Simulation summary

When In$_{2}$K$_{3}$RbSb$_{2}$ (Pm, monoclinic) (keeping the K$_{3}$RbAg$_{2}$Sb$_{2}$ lattice) is calculated with HISS, the DOS within ~0.2 eV of E$_{F}$ is 0.414 states/eV per atom.
We ran DFT (PBEsol) on Ir2CuAl4 (R-3m) (+0.75% shear strain between [1-100] and [11-20]) and found that its DOS within ~0.2 eV of E$_{F}$ is 0.256 states/eV per atom, its total energy per atom referenced to zero strain is 0.197 meV atom⁻¹ and its τ is 0.582 GPa.
We ran r2SCAN meta-GGA on CrGe (chromium monogermanide) (P2$_{1}$3, cubic) ((001) biaxial strain, ε = +1%) and found that its minimum optical phonon frequency ω$_{min}$ at the Γ point (imaginary modes negative) is 116.5 cm^-1.
When AuIn (C2/m, monoclinic) is calculated with DFT (PBEsol), the Au-site bond length averaged over the 10 nearest neighbours is 3.143 Å.
We ran PET-OMat-S (machine-learned potential) on Al$_{2}$Ir$_{2}$MgNiZr$_{3}$ (Amm2, orthorhombic) and found that its Voigt–Reuss–Hill shear modulus is 48.64 GPa, its Hill-averaged Young's modulus is 130.2 GPa, its Poisson's ratio ν$_{H}$ in the Hill approximation is 0.338, its longitudinal wave velocity of the polycrystalline aggregate is 4.863 km s⁻¹, its transverse acoustic velocity v$_{T}$ in polycrystalline form is 2.404 km s⁻¹ and its θ$_{D}$^el is 309.9 K.
We ran r2SCAN meta-GGA on C$_{3}$NbTa$_{4}$Ti (P3m1, trigonal) and found that its calculated bandgap energy is 0.00 eV.
When Al$_{3}$Au$_{2}$Y (P6/mmm, hexagonal) is calculated with PET-OMAD-S (machine-learned potential), the bulk modulus B$_{0}$ is 107 GPa.
We ran r2SCAN meta-GGA on Mg2Ge3 (Pnnm) and found that its density ρ is 4.270 g/cm^3, its avg. NN distance r$_{NN}$ is 2.699 Å, its unit-cell edge length a is 5.648 Å, its lattice parameter b is 7.514 Å, its length of lattice vector c is 4.884 Å and its average distance from the Ge site to its first coordination shell is 2.745 Å.
When GaMgSe$_{2}$Te$_{2}$Tl (C2, monoclinic) is calculated with HSE06 hybrid DFT, the calculated smallest valence-to-conduction band gap at the same k-point is 1.200 eV.
When AsBaClMg (P4/nmm, tetragonal) is calculated with HSE06 hybrid DFT, the electron effective mass is 0.32 m_0.
We ran DD-r²SCANH on CLaN$_{2}$O$_{2}$Sc (P3m1, trigonal) (keeping the LaYCN$_{2}$O$_{2}$ lattice) and found that its calculated smallest valence-to-conduction band gap at the same k-point is 5.204 eV.
We ran optB88-vdW on CaZnAuAl (Cmc21) (remark: doubtful: it includes the strain energy of another functional's geometry) and found that its formation enthalpy is -0.62 eV per atom.
We ran DFT (PBEsol) on Mg6GeO8 (Fm-3m) (-4.5% biaxial strain in the (001) plane) and found that its total energy per atom referenced to zero strain is 43.95 meV atom⁻¹ and its ⟨σ$_{∥}$⟩ (tension positive) is -17.14 GPa.
We ran DFT (PBEsol) on Zn2SSe (P3m1) (+2.25% uniaxial strain along [0001]) and found that its calculated smallest valence-to-conduction band gap at the same k-point is 1.325 eV.
When kesterite-type Cu$_{2}$GeTe$_{4}$Zn is calculated with rSCAN (remark: doubtful: it includes the strain energy of another functional's geometry), the formation enthalpy is -0.24 eV per atom.
When BiSbSc$_{3}$Te (C2/c, monoclinic) is calculated with PET-OMat-S (machine-learned potential), the bulk modulus B$_{0}$ is 59 GPa.
In experiments on Ga0.6Al0.4N (alloy, wurtzite, P63mc), the band gap is 4.22 eV (film, 295 K, optical transmission). We ran DFT-LDA on ordered Ga$_{0.6}$Al$_{0.4}$N (I$\bar{4}$m2, tetragonal) and found that its calculated smallest valence-to-conduction band gap at the same k-point is 2.625 eV.
We ran HSE06+BSE on ClCsO$_{2}$ (Cmcm, orthorhombic) and found that its ground-state direct-exciton binding energy is 3.112 eV.
When IrLiTe$_{2}$ (P$\bar{3}$m1, trigonal) is calculated with r2SCAN meta-GGA (remark: doubtful), the one-third of the trace of the high-frequency dielectric tensor is 18.32 and the isotropically averaged refractive index n(λ → ∞) is 4.280.
Experimentally, CaSiO3 (wollastonite, triclinic, P-1) has a refractive index of 1.63 (at 589 nm, mean index). We ran HSE06+BSE on cubic monocalcium silicate perovskite and found that its refractive index at 589 nm including excitonic effects is 1.966.
We ran MACE-MPA-0 (machine-learned potential) on NbAgNi4 (F-43m) and found that its Voigt–Reuss–Hill shear modulus is 91.73 GPa, its Hill-averaged Young's modulus is 239.9 GPa, its C$_{11}$ is 308.8 GPa, its C$_{12}$ is 157.3 GPa, its C$_{44}$ is 104.3 GPa and its maximum zone-centre vibrational frequency of the computational cell is 324.7 cm^-1.
We ran r2SCAN meta-GGA on F$_{8}$Na$_{6}$Sr (R$\bar{3}$, rhombohedral) and found that its atomic volume is 13.8 Å³ per atom.
We ran DFT-LDA on Ge$_{2}$PbSnTe$_{6}$ (P312, trigonal) and found that its bulk modulus B$_{0}$ is 31 GPa.
We ran MS-B86bl on LaZrPt2Ge2 (P-3m1) and found that its atomic volume is 19.9 Å³ per atom.
We ran PET-MAD-S 1.6 (machine-learned potential) on Hg$_{8}$S$_{6}$SeTe (Pm, monoclinic) and found that its bulk modulus B$_{0}$ is 51 GPa.
We ran DFT (PBEsol) on Cl$_{6}$KNaSn$_{2}$ (R3, rhombohedral) and found that its θ$_{D}$^el is 110.9 K.
When Ta$_{3}$VW$_{4}$ (P4/mmm, tetragonal) is calculated with r2SCAN meta-GGA, the unit-cell edge length a is 3.193 Å, the length of lattice vector c is 12.73 Å, the density ρ is 17.00 g/cm^3 and the avg. NN distance r$_{NN}$ is 2.749 Å.
We ran EAM (force field) on AlMo$_{2}$W (Fm$\bar{3}$m, cubic) and found that its Voigt–Reuss–Hill shear modulus is 79.87 GPa, its Hill-averaged Young's modulus is 209.9 GPa, its C$_{11}$ is 290.0 GPa, its C$_{12}$ is 137.8 GPa, its C$_{44}$ is 82.50 GPa and its Poisson's ratio ν$_{H}$ in the Hill approximation is 0.314.
When As$_{5}$Ga$_{3}$In$_{3}$P (Pmm2, orthorhombic) is calculated with DFT (PBEsol), the Voigt–Reuss–Hill shear modulus is 33.83 GPa, the Hill-averaged Young's modulus is 86.10 GPa, the Poisson's ratio ν$_{H}$ in the Hill approximation is 0.272, the Vickers hardness predicted by an empirical model is 5.109 GPa, the longitudinal wave velocity of the polycrystalline aggregate is 4.502 km s⁻¹ and the transverse acoustic velocity v$_{T}$ in polycrystalline form is 2.518 km s⁻¹.
We ran HSE06 hybrid DFT on B$_{2}$Co$_{2}$MnNi (Fmm2, orthorhombic) and found that its minimum optical phonon frequency ω$_{min}$ at the Γ point (imaginary modes negative) is -283.2 cm^-1.
We ran DFT (PBEsol) on BeCdSe$_{4}$Zn$_{2}$ (R3m, rhombohedral) and found that its minimum optical phonon frequency ω$_{min}$ at the Γ point (imaginary modes negative) is 32.92 cm^-1.
When A15 PtTi$_{3}$ ((111) biaxial strain, ε = +2%) is calculated with DFT-LDA, the DOS within ~0.2 eV of E$_{F}$ is 1.187 states/eV per atom, the total energy per atom referenced to zero strain is 7.891 meV atom⁻¹ and the ⟨σ$_{∥}$⟩ (tension positive) is 4.373 GPa.